First-principles data

crystal & space group & system & method & remark & top zone-centre optical mode [cm-1] & measured \\
\hline
rock-salt AlN & - & - & DFT-PBEsol & without LO-TO splitting & 466 & AlN (F-43m): highest zone-centre phonon 646 cm⁻¹ (film, infrared spectroscopic ellipsometry) \\
15R-SiC & R3m, #160 & +0.5% biaxial strain in the (0001) plane & DFT (r2SCAN) & without LO-TO splitting & 940 & unstrained SiC (15R, R3m): highest zone-centre phonon 965 cm⁻¹ (Raman) \\
Ca3ZrTi2O9 & P4/mmm & - & MACE-MPA-0 (machine-learned potential) & without LO-TO splitting & 839 & - \\
SrZrSi$_{2}$ & Amm2, #38 & - & DFT-PBEsol & without LO-TO splitting & 385 & - \\
MgCd$_{4}$ZnS$_{6}$ & P3m1, #156 & - & DFT-PBEsol & without LO-TO splitting & 374 & - \\
CoIrPt2CuAl5 & Pm & - & SevenNet-0 (machine-learned potential) & without LO-TO splitting & 367 & - \\
CsPbBr$_{2}$I & P4/mmm, #123 & +0.8% uniaxial strain along [110] & DFT-PBEsol & without LO-TO splitting & 88 & - \\
hcp Re & P6$_{3}$/mmc, #194 & at 15 GPa & DFT (r2SCAN) & without LO-TO splitting & 119 & - \\
PbSi5 & P2/m & - & PET-OMAD-S (machine-learned potential) & without LO-TO splitting & 479 & - \\
TaNbO$_{5}$ & I4mm, #107 & - & PET-MAD-S 1.6 (machine-learned potential) & without LO-TO splitting & 1035 & - \\
B2 AuZn & Pm$\bar{3}$m, #221 & +3% shear strain between [001] and [110] & MACE-MPA-0 (machine-learned potential) & without LO-TO splitting & 137 & - \\
Fe$_{3}$Sn & Fm$\bar{3}$m, #225 & - & DFT-PBEsol & without LO-TO splitting & 257 & - \\